Simulation summary

r2SCAN+rVV10+SOC gives Pt<sub>5</sub>CdSi in P4/mmm, no. 123 a density of states within about 0.4 eV of the Fermi level of 0.590 states/eV per atom.

PET-OMat-S (machine-learned potential) gives the IrNiCuAl(110) surface in F-43m, no. 216 (6.2 Å thick layer) (remark: doubtful: the cell's symmetry or starting geometry may have kept it from a lower structure) a surface energy of 1.88 J/m².

DFT-HSE06 gives the CsNaZnS<sub>2</sub>(001) surface in C2/c, no. 15 (8.2 Å thick layer) an ionization potential of 4.89 eV.

DFT-HSE06 predicts that the VRh<sub>3</sub>Ga<sub>2</sub>(110) surface in P4/mmm, no. 123 (6.0 Å thick layer) has a work function of 4.60 eV.

HISS gives the Mn<sub>4</sub>AlC<sub>2</sub>As(11-20) surface in P-6m2, no. 187 (4.4 Å thick layer) (remark: doubtful) a work function of 4.43 eV.

DFT-r2SCAN gives the LaSbO<sub>4</sub>(001) surface in C2/c, no. 15 (6.1 Å thick layer) a calculated band gap of 2.65 eV.

DFT-PBEsol predicts that the Cu<sub>2</sub>InSn(001) surface in Pmmn, no. 59 (14.2 Å thick layer) has a work function of 3.98 eV.

DFT-PBEsol gives Hf substituting for Nb (site 2 of 4) in VNb<sub>4</sub>O<sub>12</sub> in P1, no. 1 (substituted fraction x = 1/8) a net spin moment of the cell of 1 μB and a largest spin moment on one atom of 0.521 μB.

rev-vdW-DF2 predicts that NpO<sub>2</sub>F<sub>2</sub> in R-3m, no. 166 has a largest spin moment on one atom of 1.089 μB.

DSH gives Bi substituting for Sb in Mg<sub>2</sub>InSbN<sub>4</sub> in Pmn2<sub>1</sub>, no. 31 (substituted fraction x = 1/4) a calculated widest gap near the Fermi level of 2.458 eV and a calculated gap between filled and empty levels of 2.458 eV.

MS-B86bl predicts that Ge substituting for Sc (8-fold site) in Sc<sub>5</sub>Si<sub>3</sub> in P6<sub>3</sub>/mcm, no. 193 (substituted fraction x = 1/20) (remark: doubtful: it includes the strain energy of another functional's geometry) has a substitution energy of 1.69 eV.

r2SCAN+rVV10 gives Fe2Co3Ni2 in R3m a net magnetic moment of 1.77 μB per atom.

DFT (LDA) predicts that the neutral P vacancy (next to 2 Al and 2 Ga) in Ga<sub>5</sub>Al<sub>3</sub>P<sub>2</sub>As<sub>6</sub> in Pm, no. 6 (supercell size: 32 atoms, reference: pure elements) (remark: doubtful: it includes the strain energy of another functional's geometry) has a formation energy of 3.48 eV.

DFT-PBEsol predicts that a film with its surfaces parallel to the (110) planes of YMnAu<sub>4</sub> (thickness ≈ 8 Å, Pd substituted for the outermost Au) has a calculated band gap of 0.00 eV.

r2SCAN+rVV10 gives Be substituting for Co in L12 TaCo3 in Pm-3m (1 in 24) a substitution energy of 0.06 eV.

rVV10 predicts that I substituting for Se (site 3 of 4) in 6R-TaSe<sub>2</sub> (substituted fraction x = 1/16) has a density of states within about 0.4 eV of the Fermi level of 0.483 states/eV per atom.

DFT-r2SCAN predicts that a film with its surfaces parallel to the (11-20) planes of HfN (thickness ≈ 8 Å, Mo substituted for the outermost Hf) has a density of states within about 0.2 eV of the Fermi level of 0.453 states/eV per atom.

DFT-r2SCAN predicts that BaSrPd<sub>2</sub>Te<sub>2</sub> in Pc, no. 7 has a volume of 28.5 Å³ per atom.

r2SCAN50 gives a neutral Cu-on-Si antisite in Han purple (BaCuSi<sub>2</sub>O<sub>6</sub>) in I4/mmm, no. 139 (simulation box of 40 atoms) (remark: doubtful) a calculated widest gap near the Fermi level of 4.846 eV, a calculated gap between filled and empty levels of 4.846 eV, a net spin moment of the cell of 3 μB and a largest spin moment on one atom of 0.905 μB.

DFT-HSE06 predicts that the neutral Y vacancy (site 2 of 3) in Y<sub>5</sub>Sc<sub>3</sub>As<sub>8</sub> in R-3m, no. 166 (simulation box of 32 atoms) has a calculated gap between filled and empty levels of 0.000 eV.

HISS predicts that anti-B-sesquioxide-type Mg<sub>3</sub>N<sub>2</sub> has a calculated smallest direct gap of 3.483 eV. In the lab, Mg3N2 (Ia-3) shows a band gap of 2.8 eV.

DFT-r2SCAN predicts that AgSbH<sub>4</sub>F<sub>2</sub> in I4/mmm, no. 139 has a volume of 14.7 Å³ per atom.

DFT-PBEsol predicts that the BaSrCrO<sub>4</sub>(110) surface in P2<sub>1</sub>/m, no. 11 (8.0 Å thick layer) has a surface energy of 0.62 J/m².

DFT-HSE06 gives the CoSi(100) surface in Pnma, no. 62 (10.6 Å thick layer) a density of states within about 0.2 eV of the Fermi level of 0.200 states/eV per atom, a spin polarisation near the Fermi level of 28.36 % and a largest spin moment on one atom of 1.651 μB.

DFT-PBEsol predicts that the neutral Rh vacancy (next to 3 Ga, 4 La and 3 Rh) in La<sub>3</sub>Rh<sub>4</sub>Ga<sub>2</sub> in C2/m, no. 12 (simulation box of 27 atoms) has a density of states within about 0.4 eV of the Fermi level of 0.654 states/eV per atom.

DFT (LDA) predicts that HfMoNb in P4/nmm has a density of states within about 0.4 eV of the Fermi level of 1.214 states/eV per atom.

DFT-PBEsol predicts that a neutral U vacancy in CsUAgSe3 in Cmcm (36-atom cell, from the pure elements) has a formation energy of 2.62 eV.

DFT-r2SCAN predicts that the neutral Sc vacancy (site 4 of 4) in YSc<sub>4</sub>InN<sub>6</sub> in Pm, no. 6 (simulation box of 24 atoms) (remark: doubtful: the moment doesn't fit the electron count, so bands are partly filled on this k-mesh) has a calculated widest gap near the Fermi level of 1.114 eV and a calculated gap between filled and empty levels of 0.000 eV.

Hartree-Fock gives a neutral Ba self-interstitial in Ba<sub>2</sub>TiSnO<sub>6</sub> in Amm2, no. 38 (simulation box of 30 atoms) (remark: doubtful) a calculated widest gap near the Fermi level of 7.695 eV.

HSE03 gives a 2D form of ZrGeSSe<sub>3</sub> in Cmc2<sub>1</sub>, no. 36 (2-layer stack) a calculated smallest direct gap of 1.457 eV.

revTPSS gives Pb4CdSeSTe3 in Cm, No. 8 (remark: doubtful: it includes the strain energy of another functional's geometry) a formation energy of -0.41 eV per atom.

vdW-DF2 predicts that Y5AuSe4 in I4/m has a density of states within about 0.4 eV of the Fermi level of 0.548 states/eV per atom.